DFT results

Q: What does DFT (PBEsol) give for tetragonal ZrAl3?
A: The lattice constant a is 3.983 Å, the lattice constant c is 17.17 Å, the density is 4.199 g/cm³, the mean distance to the nearest neighbour is 2.817 Å and the shortest distance between two atoms is 2.816 Å.
In experiments on ZrAl3 (I4/mmm), a = 4.009, c = 17.261 Å (diffraction) and the density is 4.1 g/cm³ (tetragonal).